compound & symmetry & observed & method & remark & highest optical phonon frequency at Γ [cm^-1] \\
\hline
zinc-blende GaP & F-43m & highest zone-centre phonon = 367 cm⁻¹ (zinc blende, Raman spectroscopy) & r2SCAN & without LO-TO splitting & 360 \\